Formula	Symmetry	Method	Atomic volume [Å³/atom]	experiment
Li6PtPb2	P-62m, hexagonal	MACE-MPA-0 (machine-learned potential)	18.7	-
scandium orthoaluminate (ScAlO3)	C2/m, monoclinic	PBEsol	11.2	ScAlO3 (Pnma): volume 9.30 Å³/atom (293 K, diffraction)